First-principles data

Calculations on VNbC2 [P-6m2] with DFT (PBEsol) yield a total magnetic moment per atom of 0.12 μ_B/atom.

With DFT (PBEsol), we obtain for orthorhombic PtPdSi<sub>2</sub>(100) surface [Pmn2<sub>1</sub>, #31] (5.3 Å thick film) a surface energy per unit area of 1.65 J/m^2.

With DFT (PBEsol), we obtain for Co-site Pd (Pd<sub>Co</sub>) in tetragonal nickel cobalt sulfide (NiCo<sub>2</sub>S<sub>4</sub>) [I4<sub>1</sub>/amd, #141] (1-in-8 replacement) a lattice constant a of 6.547 Å, a unit-cell edge length c of 9.271 Å, an average distance from the impurity site to the 6 nearest atoms of 2.352 Å and a relative change in volume per atom of 2.137 %.

Calculations on the (110) surface of CdSiBi2 [I-42d] (6.9 Å film) with r2SCAN meta-GGA yield an ionisation energy of 4.50 eV.

With DFT (PBE), we obtain for Sn substituting for Bi in a sheet of BiSbSeTe2 (1 in 4) a lattice constant a of 4.278 Å, a b of 7.416 Å, a vertical distance between the top and bottom atoms of 7.202 Å, an average distance from the impurity site to the 6 nearest atoms of 3.016 Å and a relative variation of the area per atom of -0.371 %.

Calculations on Ca3Hg3AsP2 [P-62m] with PET-MAD-S 1.6 (machine-learned potential) yield an atomic volume of 23.0 Å³/atom.

With PW91, we obtain for hexagonal ordered Ge<sub>1.5</sub>Si<sub>1.5</sub>N<sub>4</sub> [P-6, #174] (remark: doubtful: it includes the strain energy of another functional's geometry) a ΔH<sub>f</sub> of -0.63 eV atom⁻¹.

Calculations on baddeleyite-type TaNO(001) surface (10.3 Å thick film) with DFT (PBE) yield an ionisation energy of 6.92 eV.

Calculations on rhombohedral SrMgSeTe(11-20) surface [R3m, #160] (8.7 Å thick film) with AM05 yield an ionisation energy of 4.36 eV.

With PBE+D3(BJ), we obtain for a neutral Se-on-S antisite defect (Se<sub>S</sub>) in trigonal ordered PtS<sub>0.5</sub>Se<sub>1.5</sub> [P3m1, #156] (24-atom cell, μ<sub>i</sub> = μ<sub>i</sub>(pure element)) a formation enthalpy of 0.07 eV.

Measurements on AgP2 (P21/c) find a = 6.217, b = 5.059, c = 7.806 Å (on the paper's own axes) and a density of 5.01 g/cm³. With DFT (PBEsol), we obtain for AgP2 [P21/c] a lattice constant a of 6.141 Å, a b of 5.019 Å, a unit-cell edge length c of 7.759 Å, a calculated density of 5.147 g/cm³, a mean nearest-neighbour distance of 2.282 Å and a β angle of the conventional unit cell of 113.6 °.

With DFT (PBE), we obtain for rhombohedral In<sub>2</sub>Ga<sub>2</sub>AlP<sub>5</sub>(11-20) surface [R3m, #160] (8.0 Å thick film) an ionisation energy of 5.39 eV.

With DFT (PBEsol), we obtain for Cr3Si-type Ta<sub>3</sub>Si (remark: doubtful) a N(E) within ~0.4 eV of E<sub>F</sub> of 0.875 states/eV per atom.

Calculations on orthorhombic CuInSnO<sub>4</sub> [Imma, #74] with DFT (PBEsol) yield a lattice constant a of 6.037 Å, a b of 6.430 Å, a unit-cell edge length c of 9.158 Å, a calculated density of 6.747 g/cm³, a mean nearest-neighbour distance of 2.063 Å and an average distance between In and its 6 nearest neighbours of 2.186 Å.

Calculations on the (100) surface of SnGeO4 [Pmn21] (7.7 Å film) with rigid-ion Morse (force field) yield a surface energy per unit area of 2.36 J/m^2.

With PET-OMAD-S (machine-learned potential), we obtain for tetragonal ordered CdSe<sub>0.4</sub>Te<sub>0.6</sub>(100) surface [I-4m2, #119] (9.0 Å thick film) a surface energy per unit area of 0.27 J/m^2.

With DFT (PBE), we obtain for tetragonal BAlAs<sub>2</sub> [P-4m2, #115] a lattice constant a of 3.684 Å and a unit-cell edge length c of 5.463 Å.

With HSE06@PBE, we obtain for tetragonal Na<sub>4</sub>H<sub>3</sub>F(110) surface [P4/mmm, #123] (7.1 Å thick film) an ionisation energy of 5.02 eV.

Calculations on Si-site Ge (Ge<sub>Si</sub>) (site 2 of 2) in orthorhombic NbTaTi<sub>2</sub>Si<sub>4</sub> [Pmmm, #47] (1-in-16 replacement) with DFT (PBEsol) yield a N(E) within ~0.4 eV of E<sub>F</sub> of 0.511 states/eV per atom.

Calculations on a neutral O vacancy (V<sub>O</sub>) (next to 1 Ti) in macedonite (PTO) (30-atom supercell) with DFT (PBEsol) yield a mean outward NN displacement Δr around the defect of 0.409 Å and a largest displacement of a host atom of 0.541 Å.

With r2SCAN+D3(BJ), we obtain for Mg-site Al (Al<sub>Mg</sub>) (site 2 of 3) in monoclinic MgSnO<sub>2</sub> [Pm, #6] (1-in-6 replacement) an energy of substitution of 0.78 eV.

With DFT-LDA, we obtain for hexagonal KBa<sub>3</sub> [P6<sub>3</sub>/mmc, #194] a N(E) within ~0.4 eV of E<sub>F</sub> of 1.535 states/eV per atom.

Calculations on orthorhombic Pd<sub>5</sub>PtGe<sub>3</sub>(010) surface [Amm2, #38] (5.8 Å thick film) with DFT (PBEsol) yield a N(E) within ~0.2 eV of E<sub>F</sub> of 0.322 states/eV per atom.

As measured, Sb2Se3 (orthorhombic, Pbnm setting, Pnma) has an ionisation energy of 5.13 eV ((100) face, XPS valence band edge and secondary electron cut-off). With PBE+D4, we obtain for a nanosheet of orthorhombic antimony triselenide (Sb<sub>2</sub>Se<sub>3</sub>) [Pnma, #62] (1L) an ionisation energy of 5.16 eV.